First-principles data

intermetallic LaPt2Sn2 (space group P4/nmm), (101) surface plane by DFT (r2SCAN) → E_surf 1.05 J/m^2
BaB2O3(OH)2 (space group P2/c) by DFT (r2SCAN) → volume 9.9 Å³ per atom [experiment: volume 9.91 Å³/atom (293 K, diffraction)]
ThAl2Si2 (space group P4/mmm) by DFT (r2SCAN) → ΔHf -0.36 eV/atom
intermetallic ScRe (space group Pm-3m) by DFT (PBE) → crystallographic density Dx 11.14 g/cm^3, atomization energy per atom 5.77 eV/atom, electronic density of states at the Fermi level N(EF) 1.64 per eV per atom
InPS4 (space group C2/m), (111) surface plane by r²SCAN+rVV10 → E_surf 0.22 J/m^2
AlAcO3 (aluminum actinium oxide) (space group Pm-3m) by DFT (r2SCAN) → ΔHf -3.60 eV/atom
GaN: GaN with 3 N removed, in charge state +2, structure 43e512 by PBEsol → total energy change from the initial state -0.25 eV
Li3AuTe2 (lithium gold telluride) (space group Ibam) by DFT (r2SCAN) → ΔHf -0.82 eV/atom
KCd2Zn2P3 (potassium cadmium zinc phosphide) (space group R-3m) by hybrid DFT (HSE06) → computed band gap 1.06 eV
Be2PoTe (space group Pmc21) by r²SCAN+rVV10 → computed band gap 2.05 eV
NiRuP (space group P-62m) by DFT (r2SCAN) → ΔHf -0.50 eV/atom
LaCoGe (lanthanum cobalt germanide) (space group P4/nmm) by hybrid DFT (HSE06) → computed band gap 0.00 eV
TlI (thallous iodide) (space group Cmcm) by r²SCAN+rVV10 → crystallographic density Dx 7.20 g/cm^3, energy relative to the most stable decomposition products -172 meV/atom, atomization energy per atom 2.63 eV/atom [experiment: density 7.1 g/cm³ (298 K), cohesive energy 425 kJ/mol (heats of formation)]
AuHg (space group P-3m1) by r²SCAN+rVV10 → volume 19.6 Å³ per atom
ScNbO4 (scandium niobate) (space group P-1) by DFT (r2SCAN) → crystallographic density Dx 3.78 g/cm^3, energy relative to the most stable decomposition products 106 meV/atom, atomization energy per atom 6.89 eV/atom
intermetallic CeRh2 (space group Fd-3m), (111) surface plane by DFT (PBE) → E_surf 1.66 J/m^2
antifluorite potassium monoxide by DFT (r2SCAN) → total magnetic moment per atom 0.00 Bohr magnetons per atom
BaCu2Te2 (space group I4/mmm) by r²SCAN+rVV10 → ΔHf -0.82 eV/atom
Ca2SiO4 (C2S) (space group Fddd) by DFT (r2SCAN) → total magnetic moment per atom 0.00 Bohr magnetons per atom
Ca2RhSi2 (space group C2/m) by DFT (r2SCAN) → total magnetic moment per atom 0.00 Bohr magnetons per atom
Li2BaO2 (space group I4/mcm) by evGW0 → computed band gap 5.52 eV
intermetallic LaPd2In (space group P63/mmc) by DFT (r2SCAN) → ΔHf -0.85 eV/atom
intermetallic VNi2Pd4Pt3 (space group Pm), (010) surface plane by RPBE → RPBE ΔE_ads(*H) -0.44 eV, energy of adsorption of OH (GGA-RPBE) -0.97 eV, RPBE adsorption energy difference ΔE_H − ΔE_OH 0.54 eV
HfNiPb (space group F-43m) by r²SCAN+rVV10 → volume 19.3 Å³ per atom